First-principles data

| compound | space group | system | measured | method | remark | result |
|---|---|---|---|---|---|---|
| monoclinic mercury zinc sulfide (HgZnS2) | Cm, #8 | +0.75% (010) biaxial strain | - | r2SCAN | - | volume 23 Å³/atom |
| YScIn2N4 | Cm | - | - | SevenNet-0 (machine-learned potential) | - | bulk modulus 157 GPa |
| AgLiTaNbO6 | R3 | - | - | PBEsol | doubtful | hole mass (harmonic mean over directions) 2.077 m_e |
| ScAlO3 | I4/mcm | at 12 GPa | - | PBE | - | theoretical band gap 2.7 eV |
| orthorhombic perovskite barium titanium oxide | - | +2% (001) biaxial strain | - | rigid-ion Morse (force field) | doubtful | energy relative to the unstrained cell 10.62 meV/atom; mean in-plane stress, positive in tension 6.436 GPa |
| orthorhombic barium strontium zirconium oxide (BaSrZr2O6) | Amm2, #38 | +2% (001) biaxial strain | - | PBEsol | - | longest distance from O to its first shell of neighbours 2.151 Å; strain normal to the (001) plane -1.494 % |
| orthorhombic tridymite (silicon dioxide) | C2221, #20 | - | a = 5.034, b = 8.755, c = 8.212 Å (diffraction, on the paper's own axes), density 2.26 g/cm³ (α-tridymite) | PBE | - | lattice constant a 5.034 Å; lattice constant b 8.901 Å; lattice constant c 8.382 Å; density 2.125 g/cm³; mean distance to the nearest neighbour 1.621 Å; shortest distance from Si to its first shell of neighbours 1.616 Å |
| PbGeO2 | - | atomically thin sheet | - | rev-vdW-DF2 | - | mean electron effective mass 0.64 m_e |
| trigonal GeSi4C5 | P3m1, #156 | - | - | PBEsol | - | formation energy -0.1 eV/atom |
| monoclinic HfZrSiGe | Pm, #6 | - | - | LDA | - | density of states within about 0.4 eV of the Fermi level 0.342 states/eV per atom |
| Hf2TiO6 | P-3m1 | on the lattice of Hf2ZrO6 | - | r2SCAN | - | theoretical band gap 2.1 eV |
| orthorhombic cadmium mercury selenide (Cd4HgSe5) | Imm2, #44 | - | - | HSE06@PBE | - | theoretical smallest direct gap 1.031 eV |
| monoclinic Zn4SeTe3 | Pm, #6 | - | - | PBEsol | - | lattice constant a 6.913 Å; lattice constant b 4.207 Å; lattice constant c 7.279 Å; density 5.673 g/cm³; mean distance to the nearest neighbour 2.535 Å; β of the conventional cell 90.03 ° |
| WSSe | - | sheet, -1% biaxial strain in its plane | - | PBEsol | doubtful | electron affinity 4.0 eV |
| cubic La3Sn intermetallic | Pm-3m, #221 | - | - | PET-OMat-S (machine-learned potential) | - | lowest optical phonon at the zone centre (negative if imaginary) 70.53 cm⁻¹ |
| rhombohedral zinc arsenide (Zn4As3) | R-3m, #166 | - | - | PET-OMat-S (machine-learned potential) | doubtful: it relaxed to a cell whose proportions differ from the given one's by over 8%; without LO-TO splitting | highest zone-center phonon frequency 167 cm-1 |